DFT results

PBEsol predicts that CsAu3PCl (No. 156) has a calculated smallest direct gap of 0.709 eV.
PBE gives InGa3O6 (No. 8) a calculated smallest direct gap of 1.666 eV. In experiments on In0.5Ga1.5O3 (alloy, monoclinic beta-Ga2O3 type (dominant), C2/m), the band gap is 4.55 eV (film).
HSE06@PBE predicts that InAl2As2Sb (No. 44) has a calculated smallest direct gap of 1.314 eV.
HSE06+D3(BJ)-ATM predicts that KBiO2 (No. 166) (on the lattice of RbBiO2) has a calculated smallest direct gap of 2.821 eV.
GW (G0W0 from PBE) gives AlN (No. 194) (-0.75% uniaxial strain along [11-20]) a calculated smallest direct gap of 6.769 eV. Measurements on AlN (F-43m) find a smallest direct gap of 5.93 eV (film, spectroscopic ellipsometry).
HSE03 gives NaCuH2O2 (No. 5) a calculated smallest direct gap of 4.085 eV.
HSE06+D4 predicts that C (Fd-3m) (-1.5% biaxial strain in the (001) plane) has a calculated smallest direct gap of 6.862 eV. As measured, unstrained C (diamond, Fd-3m) has a smallest direct gap of 7.02 eV (single crystal, 295 K, reflectance).
GW (G0W0 from PBE) gives NaBiHf2O6 (P4mm) a calculated smallest direct gap of 3.854 eV.